r²SCAN predicts that TaNbRu2 (P4/mmm) has a bulk modulus B of 249 GPa.
GGA-PBEsol gives Ga3AlAs2PSb (Pm) a bulk modulus B of 68 GPa.
PET-MAD-S 1.6 (machine-learned potential) gives zinc-blende InAs (F-43m) a bulk modulus B of 55 GPa. Experiment gives it a bulk modulus of 57.9 GPa (from measured elastic constants).
GGA-PBEsol predicts that In3NPAs (Imm2) has a bulk modulus B of 77 GPa.